| Formula | Symmetry | Theory | Volume [Å³/atom] | experimental value |
|---|---|---|---|---|
| AuAg2In4 | C2/m | DFT-r2SCAN | 22.4 | - |
| iron monotelluride | P63/mmc | DFT-r2SCAN | 20.0 | volume 17.67 Å³/atom (diffraction) |
| InCoSb | F-43m | OFR2 | 19.1 | - |
| Pb3Nb2O8 | R-3m | MACE-MPA-0 (machine-learned potential) | 17.0 | - |